First-principles data

When a (10-10)-oriented CaPt2In surface (#194) (3.9 Å film) is calculated with PBEsol, the work function is 3.54 eV.
When neutral interstitial Al in Sr4MoAlO8 (#65) (28-atom cell) is calculated with LDA (remark: doubtful: differences from other cells or methods may come from unequal k-meshes, smearings or other settings), the largest spin moment on one atom is 1.807 μB.
We ran PBEsol on Pb2AuI7 (#2) (remark: doubtful) and found that its hole mass (harmonic mean over directions) is 0.914 m_e.
When Ag2GeS3 (Cmc21) is calculated with SCAN (remark: doubtful: it includes the strain energy of another functional's geometry), the formation energy is -0.28 eV per atom. Experiment gives Ag2GeS3 (Cmc21) a formation enthalpy of -198 kJ/mol (298 K, EMF).
We ran LDA+U on substitutional S on the O site (site 3 of 4) in TiVO4 (#2) (1 in 24) and found that its net spin moment of the cell is 6 μB and its largest spin moment on one atom is 1.005 μB.
We ran PET-OMat-S (machine-learned potential) on KTl2Br3 (#71) and found that its formation energy is -1.29 eV per atom.
When Bi3Sb3S2Te7 (P1) is calculated with mTASK, the calculated band gap is 1.27 eV.
We ran r2SCAN on a (110)-oriented ordered Mg0.5Cd0.5S0.5Se0.5 surface (#123) (16.3 Å film) and found that its surface energy is 0.29 J/m².
When substitutional Zn on the Ga site in Zr4GaGe7 (#5) (1 in 4) is calculated with PBEsol, the substitution energy is 0.43 eV.
We ran HSE12s on a (110)-oriented ordered InAs0.4Sb0.6 surface (#12) (7.8 Å film) (remark: doubtful) and found that its work function is 4.41 eV.
When a (11-20) film of ZrAuGa (about 9 Å thick) is calculated with PBEsol, the lattice constant a is 6.675 Å, the lattice constant b is 7.500 Å, the mean distance to the nearest neighbour is 2.642 Å and the height between the outermost atoms is 6.842 Å.
When ordered Mg2Sn0.5Ge0.5O4 (#216) is calculated with r²SCAN+D3(BJ), the formation energy is -2.61 eV per atom.
We ran r2SCAN on PbCuTe2 (#129) and found that its lattice constant a is 4.786 Å, its lattice constant c is 10.23 Å, its density is 7.455 g/cm³, its mean distance to the nearest neighbour is 2.739 Å and its mean distance from Pb to its 14 nearest neighbours is 3.889 Å.
We ran HSE06 on a (110)-oriented Sc2Zr2O7 surface (#12) (15.8 Å film) and found that its electron affinity is 2.28 eV.
We ran r²SCAN0 on In3Al3N5P (#8) and found that its calculated widest gap near the Fermi level is 1.043 eV and its calculated gap between filled and empty levels is 1.043 eV.
When Br substituting for O (next to 1 Cu) in Ca2CuO3 (Immm) (1 in 15) is calculated with r2SCAN, the lattice constant a is 3.292 Å, the lattice constant b is 3.858 Å, the lattice constant c is 12.41 Å, the mean distance from the doped site to its nearest neighbour is 2.350 Å and the change in volume per atom is 5.986 %.
We ran HSE06 on a (101)-oriented Ru2IrSi3 surface (#123) (5.6 Å film) (remark: doubtful) and found that its density of states within about 0.2 eV of the Fermi level is 0.271 states/eV per atom.
When a (111)-oriented L12 VPd3 surface (8.9 Å film) is calculated with LDA (remark: doubtful: it includes the strain energy of another functional's geometry), the surface energy is 2.18 J/m².
We ran LDA on ordered Hf0.375Zr0.625N (#156) and found that its density of states within about 0.4 eV of the Fermi level is 0.268 states/eV per atom.
We ran DD-r²SCANH on CsCdTlCl6 (P312) and found that its calculated widest gap near the Fermi level is 5.632 eV and its calculated gap between filled and empty levels is 5.632 eV.
When Mo substituting for Ni in Ni2In3 (P-3m1) (1 in 12) is calculated with HSE06, the density of states within about 0.4 eV of the Fermi level is 0.321 states/eV per atom.
When substitutional Hf on the Y site (next to 1 Cl) in Y2I2Cl (#12) (1 in 12) is calculated with rVV10, the net spin moment of the cell is 1 μB and the largest spin moment on one atom is 0.296 μB.
We ran MVS on TiNbCSn (#187) and found that its density of states within about 0.4 eV of the Fermi level is 0.502 states/eV per atom.
When a (11-20)-oriented Ba2PI surface (#166) (9.4 Å film) is calculated with vdW-DF-C09, the electron affinity is 1.03 eV.
When ordered MoSe1.5Te0.5 (#12) is calculated with vdW-DF-cx, the calculated smallest direct gap is 1.147 eV. In experiments on MoSe1.5Te0.5 (alloy, P63/mmc), the optical gap is 1.42 eV (1 layer, photoluminescence peak).
When a (010)-oriented W2Si surface (#70) (4.2 Å film) is calculated with N12, the work function is 3.97 eV.
When substitutional S on the P site (next to 2 Pd and 2 Si) in PdSi2P3 (#44) (1 in 15) is calculated with HSE06, the substitution energy is 0.11 eV.
We ran HSE06 on ZrNbTi6Si8 (#10) and found that its density of states within about 0.4 eV of the Fermi level is 0.431 states/eV per atom.
When a (110)-oriented Pd3Te2 surface (#63) (7.4 Å film) is calculated with PBEsol, the surface energy is 0.79 J/m².
We ran SevenNet-0 (machine-learned potential) on a (100)-oriented TiNi3Al4 surface (#139) (3.9 Å film) and found that its surface energy is 1.52 J/m².
We ran PBEsol on a (100) slab of Zr3Ga3Al (about 10 Å thick (on the ordered crystal's own axes), with In for the outermost Al) and found that its work function is 3.88 eV.
When a neutral vacant Y site in barium yttrium oxide (#63) (28-atom cell, from the pure elements) is calculated with PBEsol, the formation energy is 12.58 eV.